First-principles data

Hf4RhCu (P4/mmm), (101) surface, 12.2 Å film by HSE06 → average DOS within approximately ±0.2 eV of the Fermi level 0.575 states/eV per atom
cubic TaW2Mo (Fm-3m, cubic) by EAM (force field) → V/N 16.3 Å^3/atom
wurtzite BP, Cl-for-P substitution (Cl_P), site fraction 1/36 by GFN1-xTB (tight binding) (remark: doubtful) → calculated largest gap near E_F 0.932 eV; vs expt.: undoped BP (F-43m): band gap 2.0 eV (300 K)
monoclinic HfSe3 (P2_1/m, monoclinic), Be-for-Se substitution (Be_Se) (site 3 of 3), site fraction 1/24 by rVV10 (remark: doubtful) → substitution energy 1.41 eV